Compound & Space group & System & Method & Remark & Result & observed \\
\hline
AgNO3 & R3c & - & PBEsol & - & calculated widest band gap in the vicinity of the Fermi level 1.506 eV; calculated gap between the highest occupied and lowest unoccupied levels 1.506 eV & - \\
rhombohedral ordered In₀.₅Al₁.₅O₃ & R3, no. 146 & neutral In on the Al site (site 2 of 3), calculated in a cell of 40 atoms & HSE06@PBE & - & calculated widest band gap in the vicinity of the Fermi level 5.389 eV; calculated gap between the highest occupied and lowest unoccupied levels 5.389 eV & - \\
monoclinic Cd₄MnS₅ & Cm, no. 8 & - & r²SCAN+rVV10 & - & calculated widest band gap in the vicinity of the Fermi level 0.856 eV; calculated gap between the highest occupied and lowest unoccupied levels 0.856 eV & - \\
Se₄SnZr & - & neutral Se on the Sn site in a sheet, calculated in a cell of 36 atoms & HSE06 & - & calculated widest band gap in the vicinity of the Fermi level 0.432 eV & - \\
trigonal ordered Ga₀.₂₅Al₀.₇₅N & P3m1, no. 156 & neutral Al vacancy (site 1 of 3), calculated in a cell of 32 atoms & HSE06 & - & calculated widest band gap in the vicinity of the Fermi level 1.722 eV; calculated gap between the highest occupied and lowest unoccupied levels 1.005 eV; total spin moment per cell 3 μB; maximum spin magnetic moment on a single atom 0.528 μB & Ga0.25Al0.75N (alloy, wurtzite, P63mc): band gap = 5.25 eV (film, 300 K, deep-UV photoluminescence) \\
tetragonal ClOY & P4/nmm, no. 129 & Se on the Cl site, doped at 1 in 8, biaxially strained by -1.5% in the (001) plane & LDA & - & calculated widest band gap in the vicinity of the Fermi level 3.878 eV; calculated gap between the highest occupied and lowest unoccupied levels 0.000 eV & - \\
rhombohedral N₂SiZn & R3m, no. 160 & neutral Zn vacancy, calculated in a cell of 28 atoms & HSE06 & doubtful & calculated widest band gap in the vicinity of the Fermi level 1.111 eV; total spin moment per cell 1.999 μB & - \\
monoclinic AlAs₅Ga₅P & Pm, no. 6 & - & PBE & - & calculated widest band gap in the vicinity of the Fermi level 0.554 eV; calculated gap between the highest occupied and lowest unoccupied levels 0.554 eV & - \\
orthorhombic ordered Ge₀.₁₂₅Si₀.₈₇₅ & Amm2, no. 38 & - & r2SCAN & - & calculated widest band gap in the vicinity of the Fermi level 0.706 eV; calculated gap between the highest occupied and lowest unoccupied levels 0.706 eV & - \\
monoclinic NbO₄Y & P2/c, no. 13 & W on the Nb site, 1 in every 4 substituted & HSE06@PBE & - & calculated widest band gap in the vicinity of the Fermi level 3.584 eV; calculated gap between the highest occupied and lowest unoccupied levels 1.286 eV; total spin moment per cell 1 μB; maximum spin magnetic moment on a single atom 0.614 μB & undoped NbO4Y (monoclinic fergusonite, C2/c): band gap = 4.55 eV (powder, UV-vis diffuse reflectance) \\
monoclinic SSeSn & C2, no. 5 & Al on the Sn site (next to 2 S and 4 Se), 1 in every 8 substituted & PBE0 & - & calculated widest band gap in the vicinity of the Fermi level 0.778 eV; total spin moment per cell 1 μB; maximum spin magnetic moment on a single atom 0.171 μB & SSeSn (alloy, P-3m1): band gap = 1.59 eV (nanostructure, diffuse reflectance) \\
monoclinic ordered GeS₀.₅Te₀.₅ & Pm, no. 6 & Sb on the Ge site (2-fold site), +0.8% biaxial strain in the (001) plane (indexed on the ordered cell), 1 in 16 & RPBE & doubtful & calculated widest band gap in the vicinity of the Fermi level 0.294 eV & - \\